Simulation summary

Experiment gives La3S4 (I-43d) a volume of 23.76 Å³/atom (diffraction). La3S4 in I-43d was studied in RPBE, where its volume equals 24.6 Å³/atom.
Experimentally, ZnS (F-43m) has a volume of 20.51 Å³/atom (diffraction). Within r2SCAN, zinc blende ZnS in F-43m is found to have a volume of 19.6 Å³/atom.
As measured, PbCuAsS3 (Pmn21) has a volume of 22.49 Å³/atom (diffraction). Within SCAN, PbCuAsS3 in Pmn21 is found to have a volume of 23.0 Å³/atom.
Experimentally, CuAlO2 (R-3m) has a volume of 10.04 Å³/atom (diffraction). Within LDA, delafossite CuAlO2 in R-3m is found to have a volume of 9.6 Å³/atom.
In the lab, YFeO3 (Pnma) shows a volume of 11.19 Å³/atom (diffraction). Within PBEsol, orthoferrite YFeO3 is found to have a volume of 11.0 Å³/atom.
Experiment gives YPtSb (F-43m) a volume of 23.05 Å³/atom (diffraction). YPtSb in F-43m was studied in BEEF-vdW, where its volume equals 24.6 Å³/atom.
In experiments on Cr3Ir (Pm-3n), the volume is 12.71 Å³/atom (diffraction). Within HSE06, A15 Cr3Ir is found to have a volume of 14.4 Å³/atom.
Within r2SCAN, La5Ge3 in P63/mcm is found to have a volume of 30.8 Å³/atom.
Measurements on Ba2YInTe5 (Cmc21) find a volume of 35.49 Å³/atom (153 K, diffraction). Ba2YInTe5 in Cmc21 was studied in revPBE+D3, where its volume equals 34.8 Å³/atom.
In experiments on Hf2Au (I4/mmm), the volume is 20.19 Å³/atom (diffraction). Within revTPSS, Hf2Au in I4/mmm is found to have a volume of 19.9 Å³/atom.
In the lab, CuHg(SeO3)2 (P21/c) shows a volume of 14.51 Å³/atom (293 K, diffraction). CuHg(SeO3)2 in P21/c was studied in rVV10, where its volume equals 15.1 Å³/atom.
As measured, Li2SiO3 (Cmc21) has a volume of 9.83 Å³/atom (298 K, diffraction). Li2SiO3 in Cmc21 was studied in PBE+D3, where its volume equals 9.7 Å³/atom.
Within LAK, orthorhombic SrHfO3 in Pnma is found to have a volume of 13.9 Å³/atom.
In the lab, Ba3ZnSb2O9 (P63/mmc) shows a volume of 14.29 Å³/atom (diffraction). Within r2SCAN+rVV10, Ba3ZnSb2O9 in P63/mmc is found to have a volume of 14.2 Å³/atom.
In the lab, FeV2O4 (Fd-3m) shows a volume of 10.79 Å³/atom (diffraction). Within PBE+U, cubic FeV2O4 is found to have a volume of 11.2 Å³/atom.
As measured, Fe3Si (Fm-3m) has a volume of 11.34 Å³/atom (diffraction). Fe3Si in Fm-3m was studied in rVV10, where its volume equals 11.1 Å³/atom.
Rb3Ti3O(PO4)3(P2O7) in Pca21 was studied in HSE06, where its volume equals 13.9 Å³/atom.
When TlInSe2 (I4/mcm) is measured, the volume is 27.90 Å³/atom (diffraction). Within PBE0, tetragonal TlInSe2 in I4/mcm is found to have a volume of 29.0 Å³/atom.
Heusler Ni2ZrAl was studied in PET-OMATPES (a learned potential that was trained on r2SCAN), at its own relaxed structure and not DFT's, where its volume equals 14.1 Å³/atom.
Within revPBE, B6P in R-3m is found to have a volume of 8.9 Å³/atom.
As measured, Cs2Hg3S4 (Ibam) has a volume of 29.19 Å³/atom (293 K, diffraction). Within vdW-DF-cx, Cs2Hg3S4 in Ibam is found to have a volume of 28.8 Å³/atom.
In the lab, NbBr5 (P-1) shows a volume of 30.28 Å³/atom (215 K, diffraction). NbBr5 in P-1 was studied in vdW-DF-cx, where its volume equals 30.6 Å³/atom.
Pd2ZrSn in Fm-3m was studied in optB86b-vdW, where its volume equals 17.9 Å³/atom.
In experiments on MnPd (Pm-3m), the volume is 15.63 Å³/atom (diffraction). Within r2SCAN+D3, MnPd in Pm-3m is found to have a volume of 14.4 Å³/atom.